First-principles data

Within r2SCAN+D4, tetradymite-type Sb$_2$SeTe$_2$ (R$\bar{3}$m) (+1.8% shear strain between [1-100] and [0001]) (remark: doubtful: the gap is so narrow that the bands may be crossed or inverted) is found to have a computed band gap of 0.13 eV. Experimentally, unstrained Sb2SeTe2 (R-3m) has a band gap of 0.34 eV (296 K, optical transmission).
MnH2 (I4/mmm) was studied in r2SCAN (remark: not the ground state), where its volume equals 7.1 Å³ per atom.